Computed values

Calculations on α-MoB2 (space group P6/mmm) (biaxially strained by +3% in the (11-20) plane) with r²SCAN yield an out-of-plane strain ε_⊥ for the (11-20) orientation of -1.544 %. Calculations on In4BP2Sb3 (space group C2) with PET-OMat-S (machine-learned potential) yield a min. optical phonon freq. at Γ (imag. as negative) of -29.84 cm-1. With MGGAC, we obtain for C12Cl8N4O2 (space group C2/m) a m_h* (harmonic average over directions) of 2.037 m_0. Calculations on Mn2IrO4 (space group P2/m) with PBEsol+SOC yield a net magnetic moment μ of 1.28 μB/atom. With LDA, we obtain for Rb2NaSbO4 (space group I-4) (in the unit cell of K2NaSbO4) a theoretical energy band gap of 2.64 eV. With DSH, we obtain for Sr2MgBr6 (space group C2/m) a theoretical minimum direct energy gap of 5.687 eV. Measurements on C9H6CrO3 (P21/m) at ambient pressure find a volume of 11.10 Å³/atom (100 K, diffraction). Calculations on C9H6CrO3 (space group P21/m) (at 3 GPa) with r2SCAN+rVV10 yield a volume per atom of 9.2 Å3/atom. Calculations on MnFe3 (space group P2/m) with GGA-PBEsol yield a cell length a of 2.389 angstrom, a unit-cell edge length b of 3.945 angstrom, a c lattice constant of 4.624 angstrom, a mass density of 8.605 g cm⁻³, a mean nearest-neighbour distance of 2.389 angstrom and a β (conventional cell) of 99.87 deg.